First-principles data

Compound, Symmetry, System, Functional, Result, lab value
zircon-type TbVO4, -, -, DFT-PBEsol, unit-cell parameter a 7.146 angstrom; c-axis length 6.262 angstrom; volumetric mass density 5.689 g/cm3; nearest-neighbor distance averaged over all atoms 1.811 angstrom; avg. distance from Tb to its 8 NNs 2.365 angstrom, "a = 7.177, c = 6.329 Å (diffraction)"
In4AlP4As (11-20) surface, R3m, film 8.3 angstroms in thickness, DFT-PBE, VBM depth below vacuum 5.39 eV, -